Calculated properties

formula & symmetry & system & functional & result & experiment \\
\hline
LiBe$_{2}$As$_{2}$ & P-3m1 & - & r2SCAN meta-GGA & net magnetization 0.00 μ_B/atom & - \\
Cs2LiAlCl6 & Fm-3m & - & r²SCAN+rVV10 & ρ 3.41 g/cm3; decomposition energy ΔE$_{d}$ (compound minus competing phases) 29 meV atom⁻¹; cohesion energy 3.65 eV/atom & - \\
LiSnP & P4/nmm & - & r2SCAN meta-GGA & net magnetization 0.00 μ_B/atom & - \\
NaAsS$_{2}$ & P2$_{1}$/c & - & HSE06 with spin-orbit coupling & computed electronic band gap 1.91 eV & band gap 2.23 eV \\
alpha-tin monosulfide & - & - & r2SCAN meta-GGA & formation energy from the elements -0.48 eV/atom & formation enthalpy -100 kJ/mol (298 K) \\
NaWO$_{3}$ & Pm-3m & - & r2SCAN meta-GGA & v$_{F}$ (rms) 8.26 10⁵ m/s & - \\
tin tungstate & P2$_{1}$/c & - & an independent-particle absorption spectrum (r²SCAN, shifted to HSE06's gap) & birefringence at 589 nm 0.179; index of refraction at 589 nm 2.46; computed absorption onset relative to the band gap 0.06 eV & - \\
YRu2Si2 & I4/mmm & - & r2SCAN meta-GGA & volume 16.6 Å³ per atom & - \\
cesium tetraiodoferrate(III) & I-4 & - & r2SCAN meta-GGA & largest atomic magnetic moment 3.71 μB; magnetisation μ$_{0M}$ 0.00 T; E(lowest non-FM order) − E(FM) -16 meV per magnetic atom & - \\
MoO3 & Cc & - & HSE06 hybrid DFT & computed electronic band gap 3.69 eV & MoO3 (α): band gap 3.0 eV (approximate, reported values vary from 2.7 to 3.2 eV) \\
B$_{8}$S$_{15}$ & Cm & - & r²SCAN with independent particles and HSE06's gap, at long wavelengths & IPA birefringence Δn(0) in the static limit 0.448; independent-particle refractive index in the long-wavelength limit 1.80 & - \\
CaGa$_{3}$ & Pm-3m & wavelength: 633, thickness: 10 & PBEsol, from the optical spectrum & intraband plasma frequency 7.49 eV & - \\
Ac$_{2}$CoGaO$_{6}$ & Fm-3m & - & r²SCAN+U & volume 11.9 Å³ per atom & - \\
ScAlCO & R-3m & - & r²SCAN+rVV10 with independent particles and HSE06's gap, at 589 nm & Δn at 589 nm (for hν < direct E$_{g}$) 0.167; refractive index at 589 nm (for photon energies below the direct gap) 2.88 & - \\
AlSnO(BO$_{3}$) & Pnma & - & r²SCAN with independent particles and HSE06's gap & electronic contribution to the relative permittivity at the independent-particle level 3.96; V-number 19.0; spread of the absorption onset energy E$_{onset}$ between polarisations 0.24 eV; theoretical maximum solar cell efficiency for a film 500 nm thick 0.1 %; optical absorption coefficient α at 589 nm 0.00 per μm & - \\
Ca$_{2}$Pt$_{2}$Si & C2/c & - & GGA-PBEsol & net magnetization 0.00 μ_B/atom & - \\
CaYPd$_{4}$Au$_{2}$ & P4/mmm & - & r2SCAN meta-GGA & formation energy from the elements -0.78 eV/atom & - \\
PtTa$_{2}$Se$_{6}$ & C2/m & - & r²SCAN+D4 & majority-minus-minority spin polarisation of the current 0.0 %; v$_{F}$ (rms) 4.93 10⁵ m/s; lowest plasma frequency ω$_{p}$ along any direction 0.27 eV; maximum plasma frequency over all directions 3.41 eV; bulk resistivity times mean free path, ρ$_{0λ}$ 61.9 10⁻¹⁶ Ω m²; resistivity times electron mean free path along the axis where the product is smallest 22.7 10⁻¹⁶ Ω m² & - \\
CsPt$_{2}$Al$_{2}$ & I4/mmm & - & r²SCAN+rVV10 & formation energy from the elements -0.55 eV/atom & - \\
KLiTiO3 & C2/c & - & HSE06 hybrid DFT & computed electronic band gap 5.26 eV & - \\
InSn2Br5 & I4/mcm & - & r2SCAN meta-GGA & CBM effective mass 0.46 mₑ & - \\
CuNi3O4 & Pm-3m & - & r2SCAN meta-GGA & average sound velocity v$_{m}$ 3.95 km/s; maximum speed of sound in any direction 7.14 km/s; speed of the slowest acoustic mode in its slowest direction 3.32 km/s; Z$_{ac}$ (polycrystalline) 48.0 MRayl; minimum lattice thermal conductivity at 300 K (Cahill model) 1.40 W/(m·K) & - \\
Na2InGaS4 & I-4 & - & r²SCAN+rVV10 & bulk modulus K 34 GPa & - \\
BiNi$_{3}$S$_{2}$ & I4/mmm & - & r2SCAN meta-GGA & v$_{F}$ (rms) 4.33 10⁵ m/s; plasma frequency anisotropy ω$_{p}$,mid/ω$_{p}$,min 1.5 & - \\